Crystal; Symmetry; System; experiment; Method; Result
triclinic CaAsP2; P-1; -; -; r2SCAN; "absorption of a small sphere in water (400 to 700 nm) 6.4 μm²/μm³; absorption of a small sphere in water (700 to 1350 nm) 1.0 μm²/μm³"
CmBr2F; R3m; -; -; r2SCAN+rVV10; "hole mass (in the ab plane) 2.9 m_e; hole mass (along c) 0.50 m_e"
monoclinic Sr2BiFeO6; P2_1/c; -; -; r2SCAN+U; magnetic moment 0.0 μB per atom
triclinic BaAsF5; P-1; -; -; r2SCAN; "quadrupole coupling size (As) 175 MHz; highest NQR line (As) 88.0 MHz"
Ti6ZnIn; Pm-3; -; -; r2SCAN; "quadrupole coupling size (Zn) 0.584 MHz; highest NQR line (Zn) 0.159 MHz; field gradient Vzz (In) 0.06 ×10²¹ V/m²; field gradient's asymmetry (In) 0.38; quadrupole coupling size (In) 1.09 MHz; highest NQR line (In) 0.180 MHz"
orthorhombic ZnBeTe2; Pmc2_1; -; -; r2SCAN+rVV10; bulk modulus 56 GPa
monoclinic ZnNiTe3O8; C2; -; -; r2SCAN+U; "hole mass (along b) 3.8 m_e; hole mass (at 20° from the normal to the bc plane) 41 m_e"
Y2ZnGa9; P4/mmm; -; -; r2SCAN; "unscreened plasma energy of free electrons 5.27 eV; least unscreened plasma energy over polarisations 4.34 eV; lowest plasmon 14.04 eV; plasmonic quality −ε1/ε2 at 633 nm 0.63; sunlight absorbed by an opaque piece 23 %; daylight through a 10 nm film 9 %"
monoclinic Ag5SbTe4; C2/m; -; -; r2SCAN+rVV10; calculated band gap with spin-orbit coupling 0.00 eV
NaGeSbO5; Pna21; 121Sb Mössbauer spectrum; -; r2SCAN; mean isomer shift against InSb 8.68 mm/s
tetragonal Ba3Ta2O7; I4/mmm; -; -; r2SCAN; "colour CIELAB (L*) 36; colour CIELAB (a*) 54; colour CIELAB (b*) 23; colour CIELAB (C*) 58"
trigonal ScTi3Sn2N2; P3m1; -; -; r2SCAN; "shear modulus 84.6 GPa; Young's modulus 211 GPa; Poisson ratio 0.25; density 6.28 g/cm³; hydrostatic bulk modulus 138 GPa; universal anisotropy index 0.05"
HfAg3Zn12; P4/mmm; -; -; r2SCAN; resistivity times mean free path along worst axis 34.4 ×10⁻¹⁶ Ω m²
rhombohedral LiCe3Pa3S8; R-3m; -; -; r2SCAN; "magnetisation 0.22 T; spin polarisation at Fermi level -5 %"
vacancy-ordered double perovskite cesium hexabromotitanate; -; -; optical gap 1.88 eV (powder, indirect optical onset); HSE06; calculated band gap 2.7 eV
rhombohedral scandium monoxide; R-3m; -; -; r2SCAN; "states at the Fermi level per eV per atom of its element (Sc 3d) 0.29; states at the Fermi level per eV per atom of its element (O 2p) 0.012"
orthorhombic KAgThS3; Cmcm; -; -; r2SCAN+SOC; "valence spin splitting 0.00 meV; valence spin splitting coefficient α 0.00 eV Å; conduction spin splitting 0.00 meV; conduction spin splitting coefficient α 0.00 eV Å"
trigonal HgGeTeO6; P312; -; -; HSE06; calculated band gap 2.4 eV
BaAuSn; Imm2; -; -; r2SCAN; "colour CIELAB (L*) 77; colour CIELAB (a*) -1; colour CIELAB (b*) 1; colour CIELAB (C*) 1"
tetragonal MoNi12In3; P4/mmm; -; -; r2SCAN; "mean Bader basin volume (Mo) 12.8 Å³; mean Bader basin volume (Ni) 11.8 Å³; mean Bader basin volume (In) 14.1 Å³"
orthorhombic La3CBi; Cmmm; -; -; r2SCAN+rVV10; "field gradient Vzz (C) -0.27 ×10²¹ V/m²; field gradient's asymmetry (C) 0.22; field gradient Vzz (Bi) -8.11 ×10²¹ V/m²; field gradient's asymmetry (Bi) 0.92; quadrupole coupling size (Bi) 82.7 MHz; highest NQR line (Bi) 12.8 MHz"
orthorhombic Ag3P2O7; Imma; -; -; r2SCAN shifted to the HSE06 gap; "refractive index at long wavelengths 2.43; electronic permittivity 5.88; refractive index at 589 nm 1.22; birefringence at long wavelengths 0.153; birefringence at 589 nm 0.900; onset of direct absorption at 1 per μm 1.27 eV"
YCuS2; R-3m; -; -; r2SCAN+rVV10; electron effective mass 0.74 electron masses
tetragonal La5Sn2NTe; P4/mmm; -; -; r2SCAN+rVV10; hydrostatic bulk modulus 61.8 GPa